Task: estimate the PBE+D3(BJ) result for Mo4SSeTe6 (space group Pm, monoclinic) (ε_[010] = +0.5%, uniaxial).
Answer: volume 22.7 Å³ per atom

Q: What does GGA-PBE give for CuLi2Sn (space group Fm-3m)?
A: The density of states within about 0.2 eV of the Fermi level is 0.300 states/eV per atom and the mean Fermi velocity is 10.27 10⁵ m/s.

Q: What does r²SCAN give for a two-dimensional crystal of H2FeO2?
A: The net moment is 0.80 μB per atom.

Q: What does GGA-PBE give for Co2Ru4WMo (space group P-6m2, hexagonal) (+1% equibiaxial strain in (0001))?
A: The lattice constant a is 2.760 Å, the lattice constant c is 16.89 Å, the density is 11.95 g/cm³, the mean distance to the nearest neighbour is 2.609 Å, the shortest distance from Co to its first shell of neighbours is 2.572 Å and the longest distance from Co to its first shell of neighbours is 2.760 Å.

Q: What does CHGNet 0.3.0 (machine-learned potential) give for L12 Co3Ta (+1.5% equibiaxial strain in (110))?
A: The energy relative to the unstrained cell is 4.804 meV/atom and the mean in-plane stress, positive in tension is 4.082 GPa.

Task: estimate the GGA-PBE result for SnMn3N (space group R-3m, rhombohedral) (+0.5% equibiaxial strain in (0001)).
Answer: volume 12.7 Å³ per atom

Q: What does vdW-DF-cx give for PbAu2P2 (space group Cmcm, orthorhombic) (-0.75% equibiaxial strain in (001))?
A: The volume is 20.8 Å³ per atom.
As measured, unstrained PbAu2P2 (Cmcm) has a volume of 20.64 Å³/atom (diffraction).

Q: What does GGA-PBEsol give for Sn2Cd2S3Te (space group P3m1, trigonal)?
A: The energy of formation is -0.36 eV per atom.

Task: estimate the SCAN result for NaHHf2O5 (space group Cm, monoclinic).
Answer: mean electron mass 0.62 electron masses

Task: estimate the r²SCAN result for HgZn5S4Se2 (space group Cm).
Answer: hole mass (harmonic mean over directions) 0.443 m_e

Q: What does PBE+D4 give for defect chalcopyrite Ga2ZnS4?
A: The volume is 20.4 Å³ per atom.

Task: estimate the DFT-LDA result for cubic ZrN.
Answer: energy of formation -2.20 eV per atom
In experiments on it, the formation enthalpy is -364.91 kJ/mol (298 K).

Task: estimate the DFT-LDA result for Na2ZnHfO4 (space group C2/m) (remark: doubtful: it includes the strain energy of another functional's geometry).
Answer: energy of formation -2.60 eV per atom

Task: estimate the PET-OMat-S (machine-learned potential) result for InNiCuAg (space group F-43m, cubic).
Answer: energy of formation 0.07 eV per atom

Task: estimate the r2SCAN+rVV10 result for trigonal Se (space group P3221, trigonal) (ε_[11-20] = -1.5%, uniaxial) (remark: doubtful: it relaxed to a cell whose proportions differ from the given one's by over 8%).
Answer: hole mass (harmonic mean over directions) 0.367 m_e, energy relative to the unstrained cell 0.288 meV/atom and uniaxial stress, positive in tension -0.191 GPa
When unstrained Se (trigonal, P3121) is measured, the hole mass is 1.4 m_e (density-of-states).

Q: What does PET-OMat-S (machine-learned potential) give for NiRhRu (space group I4mm, tetragonal)?
A: The shear modulus (Hill average) is 130.6 GPa, the Young's modulus (Hill average) is 332.1 GPa, the elastic constant C11 is 448.0 GPa, the elastic constant C12 is 114.9 GPa, the elastic constant C13 is 184.3 GPa and the elastic constant C33 is 318.3 GPa.

Q: What does DFT-LDA give for InGaAl4N6 (space group Cm) (+1.6% biaxial strain in the (100) plane)?
A: The mean electron mass is 0.26 electron masses.

Q: What does GGA-PBE give for NiKCsF6 (space group F-43m, cubic)?
A: The mean electron mass is 4.26 electron masses.

Q: What does GGA-PBEsol give for Pb2SeTe (space group R-3m, rhombohedral) (+2% equibiaxial strain in (0001))?
A: The energy relative to the unstrained cell is 4.993 meV/atom and the mean in-plane stress, positive in tension is 1.288 GPa.

Task: estimate the GGA-PBEsol result for CsCl-type LiPd.
Answer: bulk modulus 84 GPa

Q: What does GGA-PBEsol give for MoW2Si6 (space group C2/m, monoclinic) (-0.5% equibiaxial strain in (001))?
A: The longest distance from W to its first shell of neighbours is 2.618 Å and the strain normal to the (001) plane is 0.180 %.

Q: What does DFT-LDA give for B2 AuTi?
A: The density of states within about 0.2 eV of the Fermi level is 1.740 states/eV per atom, the mean Fermi velocity is 2.680 10⁵ m/s and the largest spin moment on one atom is 0.000 μB.
When AuTi (orthorhombic Pmma) is measured, the ordered moment is 0.15 μB (for Ti, neutron diffraction).

Q: What does GGA-PBE give for Ga4Tl4Se6TeS (space group Amm2, orthorhombic)?
A: The volume is 27.9 Å³ per atom.

Task: estimate the GGA-PBEsol result for TiZrBa2O6 (space group P4/mmm, tetragonal) (ε_[110] = -3%, uniaxial).
Answer: mean transverse strain 0.743 %